DFT results

## SiGe [Pnma]
GW (G0W0@PBEsol) results
remark: doubtful: the step to a band edge, which was taken from another method's bands, may not hold here
computed direct band gap: 0.734 eV

## FeOCl-type zirconium nitride iodide
PBE+D2 results
computed direct band gap: 1.253 eV

## Ge2ZrHfO6 [P4/mmm]
rSCAN results
computed direct band gap: 1.755 eV

## 3C-SiC [F-43m], at 2.5 GPa
GW (G0W0@PBE) results
computed direct band gap: 5.615 eV
observed: SiC (3C, F-43m) at ambient pressure: smallest direct gap 6.0 eV (298 K)

## MgZn2O3 [Cmc21], Cmc21 order with 44% unlike pairs
PBE0@PBE results
computed direct band gap: 3.906 eV
observed: MgZn2O3 (alloy, P63mc): band gap 3.99 eV (film, optical transmission)

## silver tetrafluoroaurate [I4/mcm], +2% biaxial strain in the (001) plane
revTPSS results
computed direct band gap: 1.071 eV

## NaLiNb2O6 [R3], +4.5% shear strain between [0001] and [11-20]
GGA-PBE results
computed direct band gap: 4.014 eV

## CdZnSn2O6 [R3]
DFT-LDA results
computed direct band gap: 1.304 eV

## Zr4SSe7, sheet, +1.5% biaxial strain in its plane
GGA-PBE results
computed direct band gap: 0.734 eV

## monoclinic NiP2 [C2/c]
HSE results
remark: doubtful
computed direct band gap: 1.567 eV
observed: optical gap 0.73 eV (298 K)

## gallium mononitride [P-6m2]
HSE03 results
computed direct band gap: 2.490 eV
observed: GaN (hexagonal, P63mc): band gap 3.45 eV

## Ag2YInTe4 [I-4]
revPBE results
computed direct band gap: 1.109 eV

## TaNbO5 [Pmc21], +3% biaxial strain in the (010) plane, other dimensions held
HSE06@PBE results
computed direct band gap: 4.500 eV

## Sc4AlN5 [R-3m]
GGA-PBEsol results
remark: doubtful: the gap is so narrow that the bands may be crossed or inverted
computed direct band gap: 1.252 eV

## zinc monosulfide [P3m1], -3.6% uniaxial strain along [0001]
RPBE results
computed direct band gap: 2.644 eV
observed: unstrained ZnS (zincblende, F-43m): band gap 3.85 eV (19 K, measured value quoted from literature)

## silicon(IV) oxide [C2], -1% biaxial strain in the (001) plane
HSE06@PBE results
computed direct band gap: 7.525 eV
observed: unstrained SiO2 (P42/mnm): optical gap 8.75 eV (single crystal, 290 K, optical absorption threshold)

## NaCu3O2 [R-3m], at 2.5 GPa
GGA-PBEsol results
computed direct band gap: 1.322 eV

## In4Ga3AlN8 [Pm]
PBE0@PBE results
computed direct band gap: 2.040 eV

## W2MoTe6, free-standing 2D crystal
GGA-PBEsol results
computed direct band gap: 1.180 eV

## Ba4ZrTiSn2O12 [I4/mmm], +1% biaxial strain in the (100) plane
r²SCANh results
computed direct band gap: 3.479 eV

## caesium silver indium chloride double perovskite [Fm-3m]
GLLB-SC results
computed direct band gap: 2.526 eV

## w-BN [P63mc]
DFT-LDA results
computed direct band gap: 8.274 eV
observed: BN (hexagonal (layered), P63/mmc): smallest direct gap 6.42 eV (film, 300 K, photocurrent excitation spectroscopy)

## Na2Ba2H3F3 [P-4m2]
HSE06@PBE results
computed direct band gap: 4.684 eV

## SrMnSbF [P4/nmm], +3% uniaxial strain along [001]
GGA-PBEsol results
computed direct band gap: 0.424 eV

## Ba3SrNb2O9 [P-3m1]
HSE06@PBE results
computed direct band gap: 4.903 eV

## Li2TaNbO6 [Amm2], -1.5% biaxial strain in the (100) plane
HSE06@PBE results
computed direct band gap: 5.419 eV

## YScAl2N4 [P2/m], -1% biaxial strain in the (001) plane
r²SCAN results
computed direct band gap: 0.995 eV

## Mo4Se7Te [Pm], +4.5% biaxial strain in the (001) plane
HSEsol results
computed direct band gap: 1.246 eV

## sinoite (disilicon dinitride oxide), +2% uniaxial strain along [100], other dimensions held
PBE0@PBE results
computed direct band gap: 7.114 eV

## zinc-blende boron monophosphide [F-43m], +1.5% uniaxial strain along [111]
GGA-PBE results
computed direct band gap: 3.142 eV
observed: BP (F-43m): smallest direct gap 4.25 eV (film, photo- and electroreflectance)

## thortveitite-type indium digermanate, +2% uniaxial strain along [010]
GGA-PBEsol results
computed direct band gap: 1.930 eV
observed: unstrained In2Ge2O7 (C2/m): band gap 4.43 eV

## CdZn4S5 [R3m], -2.4% biaxial strain in the (0001) plane
GGA-PBEsol results
computed direct band gap: 1.458 eV
observed: CdZn4S5 (alloy, F-43m): band gap 3.25 eV (film, 190 nm, optical absorption)